Computed values

Hg2Cd3MgTe6 (P3m1, no. 156) / mTASK / theoretical minimum direct band gap 0.842 eV
CdCa2S3 (Immm, no. 71) / r²SCAN / conduction-band effective mass 0.49 mₑ
GaAlSb2S6 (R3m) / PET-OMAD-S+D3(BJ) (machine-learned potential) (remark: without LO-TO splitting) / top zone-centre optical mode 399 1/cm
CuAu-ordered Ga0.5Al0.5As / PBEsol / lowest zone-center optical phonon frequency (negative if imaginary) 83.32 1/cm / lattice thermal conductivity at 300 K, averaged over x, y and z 36.14 W/(m·K) / 300 K lattice thermal conductivity (LTC) transverse to the c axis 38.10 W/(m·K) / c-axis κ_lat at 300 K 32.22 W/(m·K) / mean phonon thermal conductivity κ_ph at 300 K, excluding phonon-isotope scattering 36.64 W/(m·K) [lab value: Ga0.5Al0.5As (alloy, F-43m): thermal conductivity 11 W/(m K) (alloy)]
orthorhombic silicon disulfide (Ibam, no. 72) / PBEsol on HSE06 bands+SOC / 300 K electron mobility averaged over x, y and z 80.55 cm²/(V s) / μ_n (∥ stress, 300 K) 78.95 cm²/(V s) / average electron mobility perpendicular to the stress at 300 K 81.35 cm²/(V s) / one-third of the trace of the hole mobility tensor at 300 K 26.35 cm²/(V s) / μ_h along the stress axis at 300 K 8.692 cm²/(V s) / average μ_h normal to the stress axis at 300 K 35.18 cm²/(V s)
Ti3S (R-3c) / rev-vdW-DF2 / lowest zone-center optical phonon frequency (negative if imaginary) 30.76 1/cm
ordered BaAl0.5Ga1.5O4 (P1, no. 1) / r²SCAN / bulk modulus K 80 GPa
ordered In0.5Al0.5As0.5Sb0.5 (Pmm2, no. 25) / QSGW (remark: doubtful: the k-mesh, or the interpolation on it, may be too coarse) / theoretical band gap E_g 1.06 eV
Sc3Ge (Pm-3m) / TPSS / D(E) averaged from about 0.2 eV below to about 0.2 eV above E_F 1.738 states/eV per atom / Fermi-surface average of v_F 2.058 10⁵ m/s
ordered Mg0.125Cd0.25Zn0.625O (P3m1, no. 156) / PET-OMat-S+D3(BJ) (machine-learned potential) (remark: without LO-TO splitting) / top zone-centre optical mode 582 1/cm
Bi2OS2 (Ibam, no. 72) / r²SCAN / mean high-frequency relative permittivity 10.77 / orientationally averaged refractive index in the long-wavelength limit 3.282
ZrTi2Sr3O9 (P-3m1, no. 164), under biaxial strain of -2.4% in the (0001) plane / rigid-ion Morse (force field) / energy relative to the unstrained structure 16.45 meV/atom / ⟨σ_∥⟩ (tension positive) -8.884 GPa
Sn4BN3 (Pm-3m, no. 221) / HSE06 / lowest zone-center optical phonon frequency (negative if imaginary) -83.15 1/cm
AgTiZr (I4mm, no. 107) / PBEsol+DMFT / largest local d moment surviving at long times in the paramagnet 0.133 μ_B / largest instantaneous d-shell magnetic moment 1.662 μ_B / quasiparticle mass enhancement 1.113
ordered HgS0.4Te0.6 (I-4m2, no. 119) / LDA / E_form -0.16 eV atom⁻¹
InAuCu2 (P4/mmm, no. 123) / HSE06 (remark: without LO-TO splitting) / top zone-centre optical mode 179 1/cm
GaLaSe2 (P21, no. 4), under biaxial strain of +3% in the (001) plane / r²SCAN / energy relative to the unstrained structure 16.23 meV/atom / ⟨σ_∥⟩ (tension positive) 3.264 GPa
TaNb3Au (Cmmm) / LDA (remark: doubtful: it includes the strain energy of another functional's geometry) / E_form -0.07 eV atom⁻¹
WRb2O2F4 (C2/m, no. 12) / vdW-DF2 / E_form -2.84 eV atom⁻¹
Sr2AgSi (Amm2) / PBEsol / E_form -0.32 eV atom⁻¹
ordered TiPtGe0.5Si0.5 (R3m, no. 160) / PET-OMAD-S (machine-learned potential) (remark: without LO-TO splitting) / top zone-centre optical mode 332 1/cm
Ir2Sc3Hf (Fmm2, no. 42) / HSE06 / bulk modulus K 123 GPa
GaNi2Co (P4/mmm, no. 123) / OFR2 / total magnetic moment per atom 0.51 Bohr magnetons per atom
Ru2O5 (C2/m, no. 12) / r²SCAN / V/N 12.6 Å³ per atom
Na2LiSbSe4 (I-4), on the lattice of Na2LiPSe4 / CAM-B3LYP / theoretical band gap E_g 4.95 eV
ordered Ga0.875Al0.125P (R3m, no. 160) / r²SCANh / theoretical minimum direct band gap 2.626 eV
ordered Hf0.5Ti0.5B2 (Immm, no. 71) / PBEsol / V/N 9.1 Å³ per atom
Ba2Ga2Al2Se3S5 (P1) / PBEsol / mean high-frequency relative permittivity 5.315 / orientationally averaged refractive index in the long-wavelength limit 2.305
delafossite silver indium oxide (R-3m, no. 166), uniaxially strained by -2.4% along [1-100] / HSEsol / theoretical minimum direct band gap 2.580 eV / energy relative to the unstrained structure 3.947 meV/atom / σ (uniaxial, tension positive) -3.653 GPa [lab value: unstrained AgInO2 (3-layer polytype, R-3m): smallest direct gap 3.0 eV (powder, diffuse reflectance)]
rock-salt yttrium nitride (Fm-3m, no. 225), uniaxially strained by -1.5% along [001] / PBEsol / V/N 14.2 Å³ per atom [lab value: unstrained YN (Fm-3m): volume 14.50 Å³/atom (diffraction)]
BaLiP (P63/mmc, no. 194) / PBEsol / V/N 24.8 Å³ per atom
AgCu3V6 (Amm2, no. 38) / PBEsol / polycrystalline longitudinal sound velocity 5.889 km/s / shear sound speed (polycrystalline) 2.895 km/s / Debye temperature from elastic wave velocities 412.9 K